formula; space group; system; theory; remark; calculated E_gap [eV]; observed
LuHfSbO6; P312; -; DD-r2SCANH+SOC; -; 6.20; -
TiTaSi; P4/nmm; -; r2SCAN; -; 0.00; -
ordered Cs0.2K0.4Na0.4H; C2/m; -; HSE12s+SOC; -; 3.52; -
NiS2; Pa-3; on the lattice of AgS2; PBEsol; -; 0.00; unstrained NiS2 (cubic pyrite, Pa-3): band gap 0.3 eV (300 K, optical studies)
Ca2LaRuO6; P-1; on the lattice of Ba2LaRuO6; HSE06; doubtful: the cells may differ in a second way, such as a distortion that only some of them made, so their differences needn't come from the stated change; 2.50; -
NbBSe; R-3m; +1.5% uniaxial strain along [1-100], other dimensions held; HISS+SOC; -; 0.00; -
Cu2ZnSnS3Se; P1; +2% uniaxial strain along [010], other dimensions held; GW (G₀W₀@HSE06); -; 0.97; -
Ac4SeS3Br4; I-42m; -; HSE06; -; 3.85; -
CuGa4AlTe8; P-42m; -; HSE06; -; 1.02; -
CaCdGe; P4/nmm; on the lattice of CaMgGe; TPSS; -; 0.00; -
Cs2SrMg2S4; C2/m; +0.8% biaxial strain in the (001) plane; HSE06; -; 3.67; -
NiCu; Pmma; on the lattice of PtCu; HSE06; -; 0.00; -
Ga2H2IBr3; P3m1; -; rVV10; -; 0.00; -
VNbCN; R-3m; -; HSE06; -; 0.00; -
HgAlTlSnBr4; Cm; -; HSE06; -; 1.22; -
Rb2ZnGeSe4; I-42m; -1% biaxial strain in the (100) plane; HSE06; -; 2.70; -